Simulation summary

Ti3MoRu3Co (space group P4mm) was studied in MACE-MPA-0 (machine-learned potential), where its incompressibility equals 231 GPa. InS (space group F-43m) (at 1.5 GPa) was studied in MS-PBEl, where its mean atomic volume equals 30.3 Å³ per atom. Experiment gives InS (Pnnm) at ambient pressure a volume of 23.29 Å³/atom (diffraction). Within HSE06+D3, Hf4O4TeS3 (space group I4mm, no. 107) (I4mm site ordering, fraction of unlike pairs = 43%) is found to have a ΔE relative to the I4mm ordered structure (57% unlike pairs) of 0.004 meV per atom. Ge5SnS5Se (space group P3m1, no. 156) (at a pressure of 1.5 GPa) was studied in DFT-PBEsol, where its mean atomic volume equals 19.7 Å³ per atom. Within MEAM (force field), TiNiAl6 (space group C2, no. 5) (-0.8% uniaxial strain parallel to [100]) is found to have an energy difference ΔE with respect to the unstrained lattice of 0.301 meV per atom and a uniaxial normal stress (compression negative) of -0.809 GPa. Pd8Li (space group I4/mmm, no. 139) was studied in MACE-MPA-0 (machine-learned potential), where its incompressibility equals 120 GPa. Au2In (space group Pnma, no. 62) (same cell size and shape as Pd2In) was studied in DFT (LDA), where its calculated E_gap equals 0.00 eV. Within DFT-r2SCAN, CdHg2S3 (space group Cc, no. 9) is found to have a lattice parameter along the a axis of 7.248 angstrom, a b-axis length of 12.55 angstrom, a unit-cell edge length c of 7.255 angstrom, a volumetric mass density of 6.510 g/cm3, a mean NN distance of 2.555 angstrom and a conventional unit-cell parameter β of 109.5 °. TiMoReS6 (space group Cm, no. 8) was studied in r2SCAN+rVV10, where its density of states N(E) averaged over approximately EF ± 0.2 eV equals 0.172 states/eV per atom. Within DFT-r2SCAN, VHfCN (space group R3m) is found to have a lattice parameter along the a axis of 3.096 angstrom, a unit-cell edge length c of 15.04 angstrom, a volumetric mass density of 10.19 g/cm3, a mean NN distance of 2.152 angstrom, a minimum first-shell distance around V of 2.104 angstrom and a d_max from V to its first coordination shell of 2.177 angstrom. Within WC, TaZnGa2 (space group P4/mmm) is found to have a density of states N(E) averaged over approximately EF ± 0.2 eV of 0.498 states/eV per atom. Cr5Co (space group Cmmm, no. 65) was studied in MEAM (force field), where its incompressibility equals 188 GPa. Pd7Pb (space group Fm-3m) was studied in DFT-HSE06, where its density of states N(E) averaged over approximately EF ± 0.2 eV equals 0.782 states/eV per atom. Pt2Al (space group Pmma, no. 51) was studied in TASK, where its calculated E_gap equals 0.00 eV. CoCu7 (space group P-6m2, no. 187) was studied in EAM (force field), where its mean atomic volume equals 13.1 Å³ per atom. Within DFT (LDA), TiPt2S2Se4 (space group P3m1) is found to have a density of states N(E) averaged over approximately EF ± 0.2 eV of 0.277 states/eV per atom. Within DFT (LDA), Y2BiO2 (space group I4/mmm, no. 139) (ε = +3.6% along [100], all other strain components zero) is found to have a density of states N(E) averaged over approximately EF ± 0.2 eV of 0.125 states/eV per atom and a uniaxial normal stress (compression negative) of 4.931 GPa. Within DFT-r2SCAN, Pb4SnS3Se2 (space group I4/mmm, no. 139) (-1% uniaxial strain parallel to [110]) is found to have a calculated min. direct gap of 0.329 eV. Within DFT-HSE06, In2Al4PSb5 (space group Cm, no. 8) (ε_biax = -2.4% in the (001) plane) is found to have a d_max from P to its first coordination shell of 2.573 angstrom and a lattice strain Δd/d0 of the (001) planes of 1.354 %. Within DFT (LDA), TiRuRhAl (space group F-43m, no. 216) (ε_biax = -2.4% in the (110) plane) is found to have a density of states N(E) averaged over approximately EF ± 0.2 eV of 0.061 states/eV per atom, an energy difference ΔE with respect to the unstrained lattice of 23.78 meV per atom and an average in-plane stress (σxx + σyy)/2 (tensile > 0) of -12.32 GPa. Within DFT-PBEsol, BaAu2SiSe4 (space group I222, no. 23) is found to have a hole effective mass mh* harmonically averaged over directions of 0.321 m_e, a Voigt–Reuss–Hill shear modulus of 9.65 GPa, a Young's modulus E in the Hill approximation of 26.39 GPa, a polycrystalline Poisson's ratio ν (Hill average) of 0.368 and a polycrystalline longitudinal sound velocity of 2.587 km/s. Within DFT-r2SCAN, Rb2SnBr2I2 (space group I4/mmm, no. 139) (same cell size and shape as Rb2GeBr2I2) is found to have a CBM effective mass of 0.12 m_e. Within PBEsol+DMFT, VPt2Se3Te3 (space group Cm, no. 8) is found to have a long-time d-shell moment in the paramagnet (maximum over sites) of 2.054 μ_B and an instantaneous d-shell moment (maximum over sites) of 2.537 μ_B. MoCo4Pt (space group F-43m, no. 216) was studied in DFT-PBEsol, where its formation energy from the elements equals -0.05 eV per atom. SrIrNi (space group Imma) (-0.8% uniaxial strain along [100]) was studied in r2SCAN-L, where its density of states N(E) averaged over approximately EF ± 0.2 eV equals 0.707 states/eV per atom. W2RuNi (space group P4/mmm, no. 123) was studied in DFT-HSE06, where its calculated E_gap equals 0.00 eV. Within SevenNet-l3i5 (machine-learned potential), ordered Al0.5Ga0.5N (space group P-3m1, no. 164) is found to have a Voigt–Reuss–Hill shear modulus of 122.4 GPa, a Young's modulus E in the Hill approximation of 314.4 GPa, a second-order elastic constant C11 of 471.5 GPa, a second-order elastic constant C12 of 149.5 GPa, a second-order elastic constant C13 of 103.2 GPa and a second-order elastic constant C33 of 532.6 GPa. Within DFT-PBEsol, MnNi7 (space group R-3m) is found to have a calculated E_gap of 0.00 eV. Within MACE-MPA-0 (machine-learned potential), SrMg2As2O8 (space group R-3) is found to have a formation energy from the elements of -2.25 eV per atom. CS2 (space group Pa-3) (+1.6% biaxial strain in the (001) plane, other dimensions held) was studied in r2SCAN+D3(BJ), where its energy difference ΔE with respect to the unstrained lattice equals 0.338 meV per atom and its average in-plane stress (σxx + σyy)/2 (tensile > 0) equals 0.226 GPa. MnCu3Zn4 (space group P4/mmm, no. 123) was studied in DFT-PBEsol, where its density of states N(E) averaged over approximately EF ± 0.2 eV equals 0.348 states/eV per atom, its spin polarization P close to the Fermi level equals -19.41 % and its maximum local spin moment equals 2.678 μ_B. Within DFT-HSE06, C14H24CoN2O15As4 (space group C2/c) (remark: doubtful: the run may have ended in a false, metastable or unconverged electronic or spin state) is found to have a maximum local spin moment of 0.908 μ_B.